HISS+SOC run on Sb2AsS2 (C2/m), sheet, 2 layers finished: theoretical smallest direct gap = 1.529 eV
HSE06 run on ZnSnBi2 (I-42d), (110) surface, 4.6 Å film finished: theoretical smallest direct gap = 1.033 eV
r²SCAN run on BeCdZnTe3 (P3m1), (11-20) facet, 8.5 Å thick layer finished: theoretical smallest direct gap = 2.345 eV
r²SCAN run on Cd3Hg2S3Se2 (C2), (100) facet, 14.1 Å thick layer finished: theoretical smallest direct gap = 1.207 eV
PBEsol run on AsP (C2/m), sheet, 3L finished: theoretical smallest direct gap = 0.342 eV [observed: bulk P0.5As0.5 (alloy, Cmce): band gap = 0.26 eV (absorption edge from polarised infrared reflection)]
HSE06 run on Li2CdSiS4 (I-4), (100) facet, 14.0 Å thick layer finished: theoretical smallest direct gap = 3.783 eV [observed: bulk Li2CdSiS4 (Pmn21): band gap = 3.76 eV]
HSE06 run on CsTeSe3 (P2_1/c), (001) facet, 19.6 Å thick layer finished: theoretical smallest direct gap = 1.547 eV
r²SCAN run on SrAg2GeS4 (I222), (001) facet, 7.6 Å thick layer finished: theoretical smallest direct gap = 2.032 eV
HISS+SOC run on Ag2CdGeSe2Te2 (Fmm2) finished: theoretical smallest direct gap = 0.622 eV
LAK run on LiVF6 (C2/m), (100) facet, 11.3 Å thick layer finished: theoretical smallest direct gap = 3.260 eV
PBEsol run on La2NSeF (C2/m), (010) facet, 8.1 Å thick layer finished: theoretical smallest direct gap = 1.812 eV
HSE12s+SOC run on GaBNP (P3m1), (11-20) surface, 4.8 Å film finished: theoretical smallest direct gap = 2.283 eV